With LDA, we obtain for monoclinic ZrO2 [P21/c] a calculated lowest direct band-gap energy E_dir of 3.659 eV. As measured, ZrO2 (P21/c) has a smallest direct gap of 5.3 eV (monoclinic, electron energy loss spectroscopy).
With revPBE, we obtain for InAlO3 [R3c] a formation enthalpy of -2.03 eV per atom.
With B3LYP+D4, we obtain for the (11-20) surface of CdHgTe2 [P3m1] (9.2 Å film) an EA of 3.58 eV.
With PBE, we obtain for the MoGeSi (110) surface [I4mm, No. 107] (slab thickness = 11.6 Å) an average nearest-neighbor distance ⟨dNN⟩ of 2.581 Å, a separation of the film's two opposite outermost atomic planes of 9.499 Å and a shortest interatomic contact of 2.512 Å.
Calculations on AuAlTe₂ [P3m1, No. 156] with LDA yield a density of states within about 0.2 eV of the Fermi energy of 0.268 states/eV per atom and an avg. Fermi velocity vF of 3.099 10⁵ m/s.
With r²SCAN+rVV10, we obtain for the titanium arsenide (112̄0) surface [P6₃/mmc, No. 194] (slab thickness = 7.3 Å) (remark: doubtful: it includes the strain energy of another functional's geometry) a surface energy γ of 1.63 J m-2.
Calculations on TaMo₂SnSe₆S₂ [P6̄m2, No. 187] with PBE yield a density of states within about 0.4 eV of the Fermi energy of 0.346 states/eV per atom.
With PBEsol, we obtain for the PbHfS₃ (010) surface [Pnma, No. 62] (slab thickness = 5.7 Å) (remark: doubtful: it includes the strain energy of another functional's geometry) a surface energy γ of 0.67 J m-2.
Calculations on the alpha-quartz silica (0001) surface [P3₂21, No. 154] (slab thickness = 11.0 Å) with HSE06@PBE yield an ionisation energy of 9.77 eV. Measurements on SiO2 (amorphous) find an ionisation energy of 9.4 eV.
Calculations on CdHg₃Te₄ [P4̄3m, No. 215] with PBE+D3 (remark: doubtful) yield a shear modulus (VRH average) of 9.20 GPa, a Young's modulus E in the Hill approximation of 25.60 GPa, a ν_VRH of 0.391, an aggregate compressional wave velocity VP of 2.684 km/s, a vt (polycrystal) of 1.135 km/s and a ΘD (elastic) of 116.2 K.
With HSE06, we obtain for a (001) film of HfTiO4 (about 7 Å thick (on the ordered crystal's own axes)) an ionisation energy of 8.23 eV.
Calculations on the Al₄P₃As (010) surface [Cm, No. 8] (slab thickness = 3.9 Å) with PBE+D3(BJ) yield a calculated lowest direct band-gap energy E_dir of 2.262 eV.
With PBE, we obtain for the (001) surface of rock-salt CsCl [Fm-3m] (10.3 Å film) an EA of 1.15 eV.
With PBEsol+D3(BJ), we obtain for the (10-11) surface of hcp Cu [P63/mmc] (5.9 Å film) (remark: doubtful: it includes the strain energy of another functional's geometry) a surface energy γ of 2.54 J m-2. Experiment gives Cu (Fm-3m) a mean surface energy of 1.65 J/m² (solid-vapor).
Calculations on the PbFCl-type barium hydride chloride (100) surface (slab thickness = 10.9 Å) with revTPSS yield an ionisation energy of 4.74 eV.
Calculations on Ti₂AlSi₂Ge [C2, No. 5] with PW91 yield a volume per atom of 15.3 A^3/atom.